Simulation summary

Task: estimate the r2SCAN+D3(BJ)-ATM result for GaNbO4 [C2/m] (+0.75% biaxial strain in the (001) plane).
Answer: computed E_g (direct) 4.269 eV

Q: What does OFR2 give for Cu6S2Se [I4/mmm]?
A: The computed E_g is 0.00 eV.

Task: estimate the mBEEF result for ScMoN3 [Cmcm].
Answer: computed E_g (direct) 0.670 eV

Task: estimate the r²SCAN result for VMoSi2 [Pmm2].
Answer: atomic volume 13.9 A^3/atom

Task: estimate the r2SCAN+D3(BJ) result for BaSrZr2O6 [R3].
Answer: highest Γ-point phonon frequency of the simulation cell 667.3 cm⁻¹ and enthalpy of mixing ΔH_mix from the R-3 end members SrZrO3 and BaZrO3 0.296 meV/atom

Q: What does revPBE0 give for In4P3Bi [P-43m]?
A: The computed E_g (direct) is 0.832 eV.

Task: estimate the PET-OMat-S (machine-learned potential) result for Fe2Co2PtNi [P4/mmm].
Answer: single-crystal elastic constant C44 107.3 GPa and VRH Poisson's ratio 0.370

Task: estimate the HSE result for Cs2Li4Br5Cl [I-42m].
Answer: computed E_g 5.82 eV

Task: estimate the HSE result for PdFeOTe [P4/nmm] (P = 3 GPa).
Answer: computed E_g 0.00 eV

Q: What does LDA give for ordered Ca2NCl0.5I0.5 [R-3m] ((11-20) biaxial strain, ε = +2.4%)?
A: The strain energy per atom is 9.218 meV/atom and the mean in-plane stress (negative in compression) is 3.095 GPa.

Task: estimate the rSCAN result for TiCu2Zn [Fm-3m] (in the ZrCu2Zn lattice).
Answer: DOS within ~0.2 eV of E_F 0.449 states/eV per atom and Fermi-surface average of v_F 4.402 10⁵ m/s

Q: What does r2SCAN+D3(BJ) give for SnWMoS6 [Cm] (+1% [010] uniaxial strain) (remark: without LO-TO splitting)?
A: The highest-frequency Γ mode without LO–TO splitting is 429 cm⁻¹.

Q: What does HLE17 give for Ba2MgF6 [I4/mmm]?
A: The computed E_g (direct) is 8.409 eV.

Task: estimate the RPA@r2SCAN result for ZnGa2SiN4 [I-42m].
Answer: ΔE_f -0.77 eV atom⁻¹

When ZnMoO4 (P2/c) is measured, the highest zone-centre phonon is 878 cm⁻¹ (powder, FT-Raman).
Q: What does r²SCAN give for ZnMoO4 [P2/c] (remark: without LO-TO splitting)?
A: The highest-frequency Γ mode without LO–TO splitting is 879 cm⁻¹.

Q: What does HSE give for Na2LiAgAu2C6 [C2] (remark: doubtful)?
A: The electron effective mass is 0.36 mₑ.